First-principles data

Q: What does r2SCAN give for MnGa4P5 (I-4, No. 82)?
A: The cell volume per atom is 20.4 Å³ per atom.

Q: What does PBE give for ScZrBi (I4/mmm)?
A: The formation enthalpy is -0.49 eV per atom.

Q: What does PBE give for Mg2Ni6B (Fm-3m, No. 225)?
A: The calculated density is 6.56 g/cc, the energy relative to the most stable decomposition products is 0 meV per atom, the cohesive energy per atom is 4.47 eV per atom and the density of states at the Fermi energy is 0.96 per eV per atom.

Experiment gives IrAs3 (Im-3) a density of 9.12 g/cm³ (skutterudite).
Q: What does r2SCAN give for skutterudite IrAs3?
A: The calculated density is 8.97 g/cc, the energy relative to the most stable decomposition products is -79 meV per atom and the cohesive energy per atom is 4.43 eV per atom.

Q: What does PBE give for inverse Heusler Ti2MnAl?
A: The calculated density is 4.85 g/cc, the energy relative to the most stable decomposition products is 84 meV per atom, the cohesive energy per atom is 4.71 eV per atom and the density of states at the Fermi energy is 0.22 per eV per atom.

Q: What does PBE0 give for LiLuO2 (P2/m, No. 10)?
A: The calculated smallest direct gap is 6.39 eV, the calculated density is 7.05 g/cc and the energy relative to the most stable decomposition products is 91 meV per atom.

Q: What does PBE0 give for Li2CrF6 (P4_2/mnm, No. 136)?
A: The DFT-PBE0 energy gap Eg is 3.88 eV.

Q: What does r2SCAN give for As3P (R3, No. 146)?
A: The cell volume per atom is 23.2 Å³ per atom.

Task: estimate the PBE result for Mo5P4 (I4/m, No. 87).
Answer: formation enthalpy -0.56 eV per atom

Task: estimate the r2SCAN result for PaIrSn (F-43m, No. 216).
Answer: cell volume per atom 23.9 Å³ per atom

Q: What does r2SCAN give for CsOsF6 (F-43m, No. 216)?
A: The shear modulus G is 1 GPa and the elastic modulus (E) is 3 GPa.

In experiments on BaMnO3 (R-3m), the volume is 12.93 Å³/atom (diffraction).
Q: What does r2SCAN give for 4H-BaMnO3?
A: The cell volume per atom is 12.7 Å³ per atom.

Measurements on K3AgO2 (P212121) find a volume of 21.24 Å³/atom (diffraction).
Q: What does r2SCAN+rVV10 give for K3AgO2 (R-3c, No. 167)?
A: The cell volume per atom is 21.2 Å³ per atom.

Task: estimate the r2SCAN result for K2TiSiO5 (C2/m, No. 12).
Answer: net magnetization 0.00 Bohr magnetons per atom

Task: estimate the r2SCAN+rVV10 result for KIn3S4 (R-3m).
Answer: net magnetization 0.00 Bohr magnetons per atom

Task: estimate the r2SCAN result for RbSrBr3 (Cmcm, No. 63).
Answer: ε_elec from r2SCAN 2.80